Calculated properties

We ran HSE06 on cubic perovskite BaSnO3 and found that its calculated smallest direct gap is 2.498 eV. In the lab, it shows a smallest direct gap of 3.57 eV (cubic perovskite, single crystal, 300 K, STEM-EELS).
When cubic Laves phase ZrMo2 (-1.6% uniaxial strain parallel to [110]) is calculated with EAM (force field), the energy relative to the unstrained cell is 3.563 meV/atom and the uniaxial stress, positive in tension is -3.970 GPa.
When corundum-type In2S3 ((0001) in-plane biaxial strain of +0.8%) is calculated with WC (remark: doubtful: the gap is so narrow that the bands may be crossed or inverted), the calculated band gap is 0.06 eV. Measurements on unstrained In2S3 (β, I41/amd) find a band gap of 2.1 eV (indirect).
When FeCoPt2 [Cmmm] is calculated with optB88-vdW, the net magnetic moment is 1.36 μB/atom.
When TiWO5 [I4mm] (under 8 GPa pressure) is calculated with r2SCAN, the change in volume is -5.587 %.
When Sc2InP3 [P-6m2] (under 5 GPa pressure) is calculated with PBEsol, the calculated band gap is 0.00 eV.
When LaCuOSe [P4/nmm] (-2% uniaxial strain parallel to [100]) is calculated with HSE06, the calculated smallest direct gap is 2.632 eV. As measured, unstrained LaCuOSe (ZrCuSiAs type, P4/nmm) has a band gap of 2.8 eV.
We ran SevenNet-0 (machine-learned potential) on NbOSe [Cmmm] and found that its lowest optical phonon at the zone centre (negative if imaginary) is -127.3 cm⁻¹.
We ran PBEsol on Ga3PAs2 [Cc] and found that its volume is 21.8 Å³/atom.
When ordered Cd0.2Hg0.8Te [I-4m2] is calculated with r2SCAN+D4, the volume is 35.1 Å³/atom.
When Rb2PbO3 [Cmcm] is calculated with LAK (remark: doubtful), the hole mass (harmonic mean over directions) is 2.551 m_e.
We ran PBE on TmNi2B2C [I4/mmm] and found that its density of states within about 0.2 eV of the Fermi level is 1.358 states/eV per atom, its spin polarisation near the Fermi level is -78.15 % and its largest spin moment on one atom is 1.422 μB.
We ran r2SCAN on Au2GeP2 [Cmcm] (lattice parameters set to Au2PbP2 values) and found that its lowest optical phonon at the zone centre (negative if imaginary) is -62.76 cm⁻¹.
When AgNiZn [P-62m] is calculated with PBEsol, the calculated band gap is 0.00 eV.
We ran LDA on In2Ga2P3As [R3m] (remark: doubtful: the result may owe much to the strain of another method's geometry) and found that its calculated band gap is 0.00 eV.
We ran r2SCAN on CdHgZn3S5 [R3m] (-1.6% biaxial strain in the (0001) plane) and found that its lattice constant a is 3.869 Å, its lattice constant c is 49.62 Å, its density is 5.183 g/cm³, its mean distance to the nearest neighbour is 2.377 Å, its shortest distance from Cd to its first shell of neighbours is 2.490 Å and its longest distance from Cd to its first shell of neighbours is 2.506 Å.